Computed values

compound; space group; case; method; volume [Å³/atom]; experimental value
orthorhombic InGaPSb; Pmm2, orthorhombic; -; DFT (PBE); 28.3; -
α-W; -; -; PBE+SOC; 16.2; volume 15.85 Å³/atom (298 K, diffraction)
trigonal PbZnNCl; P3m1, trigonal; -; DFT-LDA; 21.2; -
orthorhombic GeAs₂S₂Te₂; Imm2, orthorhombic; -; SevenNet-l3i5 (machine-learned potential); 28.0; -
rhombohedral RuPt; R-3m, rhombohedral; +0.5% biaxial strain parallel to (0001); r2SCAN meta-GGA; 14.5; -
monoclinic Mo₄S₄SeTe₃; Pm, monoclinic; +0.5% biaxial strain parallel to (001); r2SCAN+D3(BJ); 21.6; -
cubic BaZrO₃; -; -; revPBE; 15.3; volume 14.73 Å³/atom (diffraction)
rhombohedral As₂Sb₂S₃Se₃; R3m, rhombohedral; 1 GPa; PET-OMat-S+D3(BJ) (machine-learned potential); 22.8; -